How well do first-principles methods describe LuSeH (P-6m2)?

Lattice constant c
- calculated, r2SCAN: 3.836 Å
- calculated, HSE06: 3.845 Å
- experiment: 3.824 Å

Lattice constant a
- calculated, r2SCAN: 3.738 Å
- calculated, HSE06: 3.758 Å
- experiment: 3.747 Å